Calculated properties

In the lab, unstrained NbS2 (P63/mmc) shows a band gap of 0 eV (a metal, no gap).
Task: estimate the r2SCAN+rVV10 result for 2H-NbS2 (space group P63/mmc) (-2% uniaxial strain along [11-20]).
Answer: theoretical bandgap energy 0.00 eV

Q: What does DFT (r2SCAN) give for zirconium vanadium nickel silicide (Zr2VNi4Si4) (space group #44)?
A: The formation energy from the elements is -0.78 eV/atom.

Task: estimate the DFT (PBEsol) result for barium gallium selenide (BaGa2Se4) (space group #66) ((010) biaxial strain, ε∥ = +2.25%, ε⊥ = 0).
Answer: theoretical Eg^dir 1.959 eV

Q: What does DFT-LDA give for manganese chromium telluride (MnCr3Te4) (space group #111)?
A: The elastic tensor component C13 is 24.10 GPa, the elastic tensor component C33 is 25.50 GPa, the elastic tensor component C44 is 2.73 GPa, the max. atomic spin moment ms is 2.827 μ_B, the E_MCA (positive: easy axis, negative: easy plane) is 0.068 meV atom⁻¹ and the Ku is 0.468 MJ/m³.

Q: What does hybrid DFT (HSE06) give for ZnMg2Se2Te (space group #119) (sheared by +3.38% between the [100] and [001] axes)?
A: The theoretical Eg^dir is 2.562 eV, the elastic strain energy is 2.222 meV atom⁻¹ and the shear stress σs is 0.775 GPa.

Q: What does r2SCAN+D3(BJ) give for Ga4In2SeS5 (space group #8) (sheared by +5.4% between the [010] and [100] axes)?
A: The mean nearest-neighbor separation is 2.383 Å, the min. In–1NN distance is 2.487 Å and the maximum first-shell In–neighbour separation r_max is 2.603 Å.

Task: estimate the DFT-LDA result for BiBaPO6 (space group #149).
Answer: theoretical bandgap energy 1.18 eV

Q: What does r2SCAN+D3(BJ) give for Ta2ReS3Se3 (space group Cm)?
A: The V/N is 20.0 Å³/atom.

Task: estimate the DFT (PBEsol) result for Mg4HfGeO8 (space group C2/m).
Answer: V/N 11.1 Å³/atom

Task: estimate the DFT (PBEsol) result for Cu4Al intermetallic (space group #198) (-2% (110) biaxial strain) (remark: doubtful).
Answer: D(E) averaged from about 0.4 eV below to about 0.4 eV above EF 0.301 states/eV per atom

Task: estimate the HSE12+SOC result for C4H5BrN2O (space group #2) (under 2 GPa).
Answer: theoretical bandgap energy 5.15 eV

Q: What does r2SCAN+rVV10 give for Pd2Mg2TeSeO12 (space group #5)?
A: The harmonic average of the effective mass of holes over crystal directions is 2.486 m0.

Q: What does SevenNet-0 (machine-learned potential) give for AgSe (space group I4/m)?
A: The V/N is 27.0 Å³/atom.

Task: estimate the WC result for calcium platinum oxide (Ca2PtO4) (space group #65).
Answer: formation energy from the elements -2.27 eV/atom

Task: estimate the HSEsol result for Ni3Ag2CuSn2 intermetallic (space group #6).
Answer: D(E) averaged from about 0.2 eV below to about 0.2 eV above EF 0.331 states/eV per atom

Task: estimate the MACE-MPA-0 (machine-learned potential) result for Co8Pt (space group I4/mmm) (on the lattice of Co8Ni).
Answer: B0 306 GPa